compound; symmetry; system; theory; remark; result; experimental value
YZnRhGe2; I-4m2, tetragonal; (100) surface, film thickness 4.0 Å; AM05; -; density of states within about 0.2 eV of the Fermi level 0.507 states/eV per atom; -
TiNi4Cu; F-43m; -; hybrid DFT (HSE06); -; density of states within about 0.4 eV of the Fermi level 0.427 states/eV per atom; -
FeIr2Pt; I-4m2, tetragonal; Co substituting for Fe, 1-in-8 replacement; r2SCAN+rVV10; doubtful: it includes the strain energy of another functional's geometry; substitution energy 0.47 eV; -
CaPtIn5; P4/mmm, tetragonal; Cd substituting for In (11-fold site), 1-in-20 replacement; hybrid DFT (HSE06); -; density of states within about 0.4 eV of the Fermi level 0.278 states/eV per atom; -
Mg3ZnO4; Imm2; (100) surface, 5.2 Å film; hybrid DFT (HSE06); -; surface energy 1.21 J/m²; -
BaAg2O2; I4_1/amd, tetragonal; -; hybrid DFT (HSE06); -; "onset of strong absorption (10 per μm) 3.600 eV; reflectance at 589 nm 15.87 %; refractive index at 589 nm 2.324; extinction coefficient at 589 nm 0.000; refractive index at 193 nm 1.756; extinction coefficient at 193 nm 1.382"; -
WMoSe2Te2; Cm, monoclinic; two-dimensional crystal, 2-layer stack; rVV10; doubtful; hole mass (harmonic mean over directions) 3.743 m_e; -
BeHgZnS3; Imm2, orthorhombic; (100) surface, film thickness 7.4 Å; DFT (r2SCAN); -; ionization energy 5.69 eV; -
BaPd2P; I41/amd; Ag substituting for Pd, 1 in 16; DFT (r2SCAN); -; "lattice constant a 5.174 Å; lattice constant c 15.54 Å; mean distance from the doped site to its 4 nearest neighbours 2.505 Å; change in volume per atom 0.605 %"; -
Ca4CuNi3Si8; C2/m, monoclinic; -; hybrid DFT (HSE06); -; calculated band gap 0.00 eV; -
ZnP2; Pna21; -; mBJ; -; electron effective mass 0.53 electron masses; -
LaCr2P2; I4/mmm; -; DFT (LDA); -; magnetic moment 0.34 μB per atom; -
Pt9Pd2Sb; P4/mmm; Au substituting for Pd, 1 in 8; r2SCAN-L; -; density of states within about 0.4 eV of the Fermi level 1.181 states/eV per atom; -
MgTiCu4; P4/mmm, tetragonal; neutral Cu vacancy (14-fold site), 24 atoms/cell; BLYP; doubtful; net spin moment of the cell 2.281 μB; -
LaY2Sc3O9; P1, triclinic; Ca substituting for Y (site 1 of 2), 1-in-4 replacement; DFT (r2SCAN); -; "lattice constant a 3.419 Å; lattice constant b 7.042 Å; lattice constant c 8.534 Å; mean distance from the doped site to its 7 nearest neighbours 2.457 Å; change in volume per atom 0.927 %"; -
Al7P6As; Imm2, orthorhombic; Si substituting for Al (site 1 of 4), 1-in-14 replacement; BLYP; doubtful: it includes the strain energy of another functional's geometry; substitution energy 2.57 eV; -
BeCd4SeS4; P1, triclinic; -; DFT (r2SCAN); -; "density 4.735 g/cm³; mean distance to the nearest neighbour 2.347 Å; lattice constant a 5.751 Å; lattice constant b 6.953 Å; lattice constant c 6.996 Å; mean distance from Se to its nearest neighbour 2.284 Å"; -
monoclinic CsSnCl3; P2_1/c, monoclinic; (001) surface, film thickness 7.7 Å; hybrid DFT (HSE06); -; ionization energy 6.21 eV; CsSnCl3 (Pm-3m): ionisation energy = 6.44 eV (film, UPS aligned with DFT DOS)
RbNa2Au3BiSb; R3m, rhombohedral; -; DFT-PBEsol; -; "shear modulus (Hill average) 14.82 GPa; Young's modulus (Hill average) 37.62 GPa; highest zone-centre vibration of the computed cell 187.8 cm⁻¹; energy of mixing from RbNa2Au3Bi2 and RbNa2Au3Sb2 in the R-3m structure 1.094 meV/atom; Poisson's ratio (Hill average) 0.269; longitudinal speed of sound in a polycrystal 2.392 km/s"; -
SrSbO2Cl; P2_1/m, monoclinic; (010) surface, film thickness 8.3 Å; SCAN+rVV10; doubtful: it includes the strain energy of another functional's geometry; surface energy 0.55 J/m²; -
Ge3Si2C; P3m1, trigonal; neutral antisite Ge on the C sublattice, 54-atom supercell, referenced to the pure elements; DFT (r2SCAN); -; formation energy -2.23 eV; -
Ba2Pt3CuGe4; P-4m2, tetragonal; -; OFR2; -; density of states within about 0.4 eV of the Fermi level 0.512 states/eV per atom; -
TiMoCo6; P4/mmm, tetragonal; Fe substituting for Co (next to 8 Co, 2 Mo and 2 Ti), 1-in-24 replacement; DFT (r2SCAN); doubtful: the cells may be in different spin or electronic states, so their differences needn't come from the stated change; "lattice constant a 3.580 Å; lattice constant c 7.119 Å; mean distance from the doped site to its 12 nearest neighbours 2.540 Å; change in volume per atom 2.319 %"; -
In2S3; Cm, monoclinic; two-dimensional crystal, 1 layer thick; r2SCAN+D3(BJ); doubtful; electron affinity 5.25 eV; -
InAl5N5As; P3m1, trigonal; Si substituting for N (site 1 of 5), 1-in-15 replacement; hybrid DFT (HSE06); -; density of states within about 0.4 eV of the Fermi level 0.050 states/eV per atom; -
NbSeBr3; P2/c, monoclinic; neutral interstitial Nb, 40-atom supercell, referenced to the pure elements; PET-OMat-S+D3(BJ) (machine-learned potential); -; formation energy 0.35 eV; -
Mg3MnN3; P3, trigonal; -; PBEsol+DMFT; -; "largest lasting moment of a d shell in the paramagnet 2.129 μB; largest instantaneous moment of a d shell 2.548 μB"; -
CaAuZn2; Cmcm; -; r2SCAN+SOC; -; volume 19.3 Å³ per atom; -
CsLiSeO4; F-43m, cubic; (110) surface, film thickness 11.5 Å; MACE-MPA-0 (machine-learned potential); -; surface energy 0.30 J/m²; -
Mo2IrRh; Pmm2; neutral Rh vacancy, 32-atom cell; DFT (r2SCAN); -; density of states within about 0.4 eV of the Fermi level 0.774 states/eV per atom; -
In2Ga2Al3P7; R3m, rhombohedral; neutral In vacancy (site 1 of 2), 42 atoms/cell; DFT (r2SCAN); doubtful: the moment doesn't fit the electron count, so bands are partly filled on this k-mesh; "calculated widest gap near the Fermi level 0.677 eV; calculated gap between filled and empty levels 0.000 eV"; -
CuGe3As4; Pmn2_1, orthorhombic; Sb substituting for As (site 1 of 3), 1-in-16 replacement; hybrid DFT (HSE06); -; density of states within about 0.4 eV of the Fermi level 0.146 states/eV per atom; -